Computed values

Hg2STe [No. 160]; HSE06; density of states within about 0.2 eV of the Fermi level: 0.043 states/eV per atom
Cd3HgSe4 [No. 215]; PET-MAD-S 1.6 (machine-learned potential) (remark: without LO-TO splitting); highest zone-center phonon: 176 cm-1
Re3S3SeTe2 [No. 8]; TASK; largest spin moment on one atom: 0.710 μB
pyrite-type SnO2; rigid-ion Morse (force field); lowest optical phonon at the zone centre (negative if imaginary): 129.4 cm⁻¹
c-BN; HSE06+BSE; refractive index at 589 nm with excitons: 2.239 [measured: refractive index = 2.12 (cubic)]
In2Ga2S3Te [No. 8]; SevenNet-0+D3(BJ) (machine-learned potential); volume: 25.7 Å³/atom
LaAgSb2 [No. 129]; mBEEF; density of states within about 0.2 eV of the Fermi level: 0.217 states/eV per atom
Ag2CdGeS2Se2 [C2]; HSE06; formation energy: -0.42 eV/atom
Al3PAsSb [No. 8]; PBEsol (remark: without LO-TO splitting); highest zone-center phonon: 415 cm-1
Y3NiLi2Al3 [P-62m]; TM; magnetic moment: 0.10 μB/atom
FeHfF6 [No. 166]; r2SCAN+rVV10; volume: 16.5 Å³/atom
In3GaTe2Se2 [No. 160]; PBE0+SOC; calculated smallest direct gap: 0.939 eV
W4Si3Ge [No. 12], lattice fixed to that of Ti4Si3Ge; r2SCAN; mean distance to the nearest neighbour: 2.531 Å; mean distance from the W site to its 12 nearest neighbours: 2.783 Å
Ca2LaTaO6 [C2/m]; DSH; calculated band gap: 6.21 eV
In2S2Se [No. 9]; r2SCAN; formation energy: -0.72 eV/atom
Ga2GeTe [I-42d]; r2SCAN+D3(BJ); electron effective mass: 0.05 m_e
SrSO4 [No. 141], lattice fixed to that of CaSO4; LDA; calculated smallest direct gap: 6.734 eV
KBiSTe [R3m]; r2SCAN (remark: without LO-TO splitting); highest zone-center phonon: 206 cm-1
Ga2AlP2As [No. 164], at a pressure of 4.5 GPa; HSE06 (remark: without LO-TO splitting); highest zone-center phonon: 315 cm-1
RbAgPo [No. 129]; LDA (remark: without LO-TO splitting); highest zone-center phonon: 107 cm-1
RbIO3 [No. 160]; r2SCAN+D4; formation energy: -1.11 eV/atom
fluorite-type SrCl2 [Fm-3m], -1.2% biaxial strain in the (111) plane; PBEsol; volume: 27.3 Å³/atom [measured: unstrained SrCl2 (Fm-3m): volume = 28.23 Å³/atom (diffraction)]
TiNbAgAl5 [No. 123]; PBEsol; lowest optical phonon at the zone centre (negative if imaginary): 48.71 cm⁻¹
HfSnO4 [No. 65], at a pressure of 5 GPa; LDA; calculated band gap: 2.63 eV